Simulation summary

CoPd in P3m1, +0.75% uniaxial deformation along [1-100] by GGA-PBEsol → total magnetic moment per atom 1.07 μB per atom [observed: unstrained CoPd (alloy, Fm-3m): saturation moment per atom = 1.165 μB (magnetic induction)]